Calculated properties

Q: What does PBEsol give for ordered AlP₀.₂As₀.₈ (No. 166)?
A: The cell volume per atom is 17.7 Å3/atom.

Q: What does r2SCAN give for KTlPb₂Br₆ (No. 146)?
A: The cell volume per atom is 38.5 Å3/atom.

Q: What does rVV10 give for Ag₂S₃ (No. 166)?
A: The cell volume per atom is 18.8 Å3/atom.

Q: What does r2SCAN give for monoclinic KO3Cl (P21/m)?
A: The cell volume per atom is 16.9 Å3/atom.
In experiments on it, the volume is 17.05 Å³/atom (diffraction).

Q: What does MACE-MPA-0 (machine-learned potential) give for thortveitite-type indium disilicate ((010) biaxial strain, ε = -1.5%)?
A: The cell volume per atom is 12.3 Å3/atom.
As measured, unstrained In2Si2O7 (C2/m) has a volume of 11.89 Å³/atom (300 K, diffraction).

Q: What does WC give for Mn2Cu3Ge (P63/mmc) (remark: not the ground state)?
A: The cell volume per atom is 12.9 Å3/atom.

Q: What does HSE06 give for Mg₃Sn₃Se₂Te₄ (No. 12) (+1% [001] uniaxial strain)?
A: The cell volume per atom is 27.9 Å3/atom.

Task: estimate the PBEsol result for AlBN2 (P-4m2) (+3% biaxial strain in the (110) plane).
Answer: cell volume per atom 8.3 Å3/atom